DFT results

* wurtzite BeO (P63mc): rev-vdW-DF2 mean atomic volume 7.0 Å³ per atom [measured: volume 6.90 Å³/atom (diffraction)]
* rhombohedral bismuth (No. 166): revPBE a 4.595 Å, lattice parameter c 12.598 Å [measured: a = 4.55, c = 11.86 Å (trigonal)]
* fluorite-type lead fluoride: DFT (PBEsol) static εr 29.3 [measured: static permittivity 29 (fluorite, single crystal, 298 K)]
* titanium(III) oxychloride (TiOCl) (No. 59): vdW-DF-cx, Reuss's bound, as under hydrostatic pressure bulk modulus B0 18 GPa [measured: bulk modulus 31 GPa (orthorhombic layered oxyhalide, ambient-pressure phase, 300 K, synchrotron x-ray powder diffraction)]